* C1 Ga1 Hf1 Ta1 (P3̄m1, No. 164): MS1 calculated bandgap 0.00 eV
* BaPd2Te4 (P21/m): r2SCAN meta-GGA hole effective mass mh* harmonically averaged over directions 0.736 m_0
* pyrite-type GeN₂ (Pa3̄, No. 205), -0.5% biaxial strain in the (001) plane: HSEsol calculated bandgap 3.86 eV
* cesium hexafluoroplatinate(IV) (Fm3̄m, No. 225), on the lattice of Cs2NiF6: DFT (PBEsol) lowest q = 0 optical phonon frequency ν_opt (minus sign if imaginary) 64.15 cm⁻¹, average high-frequency dielectric constant 2.417, direction-averaged n(0) 1.555, birefringence Δn (ne − no) 0.000 [measured: unstrained Cs2PtF6 (P-3m1): refractive index 1.542 (powder, at 589 nm, along c, grain immersion in white light)]
* Ti4Ag3Au5 (I4mm), I4mm order with 30% unlike pairs: r2SCAN meta-GGA DOS near EF (about ±0.4 eV) 0.403 states/eV per atom, energy relative to the Imm2 ordering 66.59 meV per atom
* In2Al5As4P3 (R3m), at 0.5 GPa: DFT (PBEsol) cell volume per atom 23.1 Å3/atom
* Te2O2SeS (Pm), +1% biaxial strain in the (001) plane: HSE06+D3 lattice parameter a 4.459 Å, length of lattice vector b 3.628 Å, lattice constant c 7.680 Å, D_calc 5.365 g/cm³, average distance from each atom to its closest neighbor 2.121 Å, smallest first-neighbour distance of sulfur 2.494 Å
* Ge2 Np1 Pd2 (I4/mmm, No. 139): LDA+SOC magnetic moment per atom 0.65 μB/atom
* AuSn4InSb4 (P2), at 1.5 GPa: MGGAC DOS near EF (about ±0.2 eV) 0.453 states/eV per atom
* Hg2 Sn2 Sr3 (Immm, No. 71): DFT (PBEsol) E_f -0.60 eV per atom
* lead (I4/mmm, No. 139): HSE12s calculated bandgap 0.00 eV [measured: Pb (Fm-3m): band gap 0 eV (a metal, no gap)]
* C₁₆H₁₂O₂ (P2₁, No. 4): r²SCAN+D3(BJ) cell volume per atom 9.5 Å3/atom